DFT results

* InNbS₂ in P6̄m2, No. 187: r²SCAN relative surplus of electronic states immediately below the Fermi energy over those immediately above 5.6 %, smaller of the densities of states just below and just above the Fermi level 0.31 per eV per atom
* Ti₄NbN₄ in I4/m, No. 87, (310) surface plane: r²SCAN E_surf 1.74 J/m^2
* orthorhombic lanthanum gallate: r²SCAN theoretical E_g 4.39 eV [expt.: band gap = 4.4 eV (orthorhombic perovskite)]
* ternary skutterudite Ge₃Ir₂S₃ in R3̄, No. 148: GLLB-SC theoretical ΔE_g (smallest vertical gap minus band gap, GLLB-SC) 0.04 eV
* Sr₂Bi in I4/mmm, No. 139: HSE06 with spin-orbit coupling decrease in the HSE06 bandgap on including SOC 0.00 eV, HSE06 band gap without SOC 0.00 eV
* CePd2Ga3 in P6/mmm: r²SCAN+rVV10 volume per atom 17.7 A^3/atom [expt.: volume = 17.88 Å³/atom (diffraction)]
* Sr6BiO8 in Fm-3m: r²SCAN volumetric mass density 5.33 g/cm³, signed distance to the hull of all other phases (positive above) 34 meV per atom, cohesive energy E_c 5.01 eV/atom, total DOS at the Fermi energy 0.20 per eV per atom
* HoTa₇O₁₉ in P6̄c2, No. 188: an optimally tuned hybrid (PBE-based) (remark: 4f levels left out) theoretical optimally tuned hybrid-functional separation between the lowest direct gap and the fundamental gap 0.00 eV, tuned fraction of short-range exact exchange 24.6 %, Wannier function spread (tuning orbital) 1.10 Å²
* CaTi2SnO6 in Pmc21: G0W0 from r²SCAN, before the exciton theoretical fundamental gap from G0W0 without electron–hole interaction 3.12 eV
* In₂SiTe in I4̄2d, No. 122: r²SCAN volumetric mass density 5.01 g/cm³, signed distance to the hull of all other phases (positive above) 67 meV per atom, cohesive energy E_c 3.11 eV/atom
* ilmenite-type ZnTiO3 in R-3: AMSET (on r²SCAN+U's bands) μ_n in the cell 6.9 cm²/Vs, hole mobility μ_p in the solar cell 14.9 cm²/Vs
* SrAg₂MnV₂O₈ in C2/c, No. 15: HSE maximum magnetic moment on an individual atom 4.21 μ_B, magnetisation μ_0M 0.30 T
* γ2′-AuCd: r²SCAN G-modulus 18 GPa, modulus of elasticity in tension 51 GPa
* MnPtF₆ in R3̄, No. 148: r²SCAN+U formation enthalpy -2.13 eV/atom
* Bi3Se2S2 in C2/m, (100) surface: r²SCAN+rVV10 E_surf 0.26 J/m^2
* SbClOF₈ in Pna2₁, No. 33: r²SCAN+rVV10 formation enthalpy -1.67 eV/atom